DFT results

Task: estimate the r2SCAN result for the (100) surface plane of tsumgallite (GaO(OH)).
Answer: H2 adsorption energy ΔE_ads in the molecular state from r2SCAN -0.06 eV

Measurements on Nb5Si3 (I4/mcm) find a volume of 15.91 Å³/atom (diffraction).
Q: What does r2SCAN give for tetragonal Nb5Si3 [#140]?
A: The volume per atom is 16.0 Å^3/atom.

Q: What does r2SCAN+rVV10 give for orthorhombic LiNbSeS [#62]?
A: The volume per atom is 16.8 Å^3/atom.

Task: estimate the r2SCAN result for the (101) surface plane of orthorhombic Sm2GeSb [#63].
Answer: E_surf 0.71 J/m²

Q: What does r2SCAN give for tetragonal CrO(PO4) [#85]?
A: The maximum atomic magnetic moment μ_max is 0.79 μB, the magnetization is 0.14 T and the energy of the lowest non-ferromagnetic order relative to the ferromagnetic state is 1 meV per magnetic atom.

Q: What does PBEsol give for hexagonal NdThNi4 [#191]?
A: The formation energy from the elements is -0.35 eV/atom.

Q: What does PBEsol give for LaCdTiNbO7 [Imma]?
A: The mass per unit volume is 6.05 g cm⁻³ and the formation energy ΔEcp relative to the most competing phases is 9 meV atom⁻¹.

Task: estimate the r2SCAN+rVV10 result for orthorhombic ZrSnSeS2 [#62].
Answer: net magnetic moment μ 0.00 μB per atom

Task: estimate the r2SCAN+U result for monoclinic TlCa5Co2(SeO3)8 [#5].
Answer: calculated energy gap 1.98 eV

Task: estimate the r2SCAN result for tetragonal Fe5Ge2B [#140].
Answer: volume per atom 11.3 Å^3/atom

Task: estimate the r2SCAN result for PbSc4Hf2O12 [P1].
Answer: mass per unit volume 6.94 g cm⁻³ and formation energy ΔEcp relative to the most competing phases 31 meV atom⁻¹

Task: estimate the r2SCAN result for rhombohedral Co3Si5 [#166].
Answer: formation energy from the elements -0.41 eV/atom